Hg₃Te₂Cl₂ in I2₁3, #199 by HSE06 => calculated energy gap 2.86 eV [observed: band gap = 2.6 eV]
TlTeBrF₆ in R3m, #160 by r2SCAN+rVV10 => volume 18.8 Å3/atom
Pa₂AlBaN₅ in Immm, #71 by r2SCAN => shear elastic modulus 95 GPa, modulus of elasticity in tension 242 GPa
Ca2Co2NiGe5 in Ibam by r2SCAN => volume 16.4 Å3/atom